PET-MAD-S 1.6 (machine-learned potential) gives AgMgLa (I4/mmm) (remark: doubtful: it relaxed to a cell whose proportions differ from the given one's by over 8%) a C44 of 20.14 GPa, a Poisson's ratio ν_H in the Hill approximation of 0.328, a polycrystalline longitudinal sound velocity of 3.537 km s⁻¹, a polycrystalline transverse sound velocity of 1.791 km s⁻¹ and a Debye characteristic temperature from elastic data of 201.7 K.
LDA predicts that Bi₃S₃O₂ (I4/mmm) (+3% strain applied along the [100] axis) has a calculated electronic band gap of 0.00 eV.
PET-OMat-S (machine-learned potential) predicts that Zn₄Mg₂Se₅Te (P3m1) has an incompressibility of 48 GPa.
PET-OMat-S (machine-learned potential) predicts that T2-Al₂MgC₂ has a heat of formation of -0.11 eV/atom.
HSE06 predicts that Pb₂Na₂S₃ (C2/m) (+1.5% strain applied along the [001] axis) has a calculated electronic band gap of 1.92 eV.
PBEsol gives Ru₂ZrSi₂ (I4/mmm) a ρ(300 K) of 22.6 μΩ·cm.
PBEsol gives In4As2NP (Cm) an incompressibility of 67 GPa.
r2SCAN+D3(BJ) gives ScAg₂NaCl₆ (R3̄) (+2% [11̄00] uniaxial strain, lateral dimensions fixed) a mean clamped-ion dielectric constant of 3.399 and a mean long-wavelength refractive index of 1.844.
r2SCAN+D3(BJ)-ATM gives GaTiZr₂ (P4/mmm) (in the Zr₂TiSn lattice) a N(E) within ~0.2 eV of E_F of 1.004 states/eV per atom.
As measured, AlRbSiO4 (isometric) has a refractive index of 1.531 (at 589 nm). HSE06+BSE gives AlRbSiO₄ (I4̄) an E_b (lowest direct exciton) of 0.985 eV and a refractive index at 589 nm including excitonic effects of 1.605.
HSE12s+SOC gives MoZrHfTe₆ (P3m1) a calculated electronic band gap of 0.00 eV.
Measurements on Ga4Mn (Im-3m) find a band gap of 0 eV (a metal, no gap). PBEsol+DMFT predicts that Ga₄Mn (Im3̄m) has a calculated electronic band gap of 0.00 eV.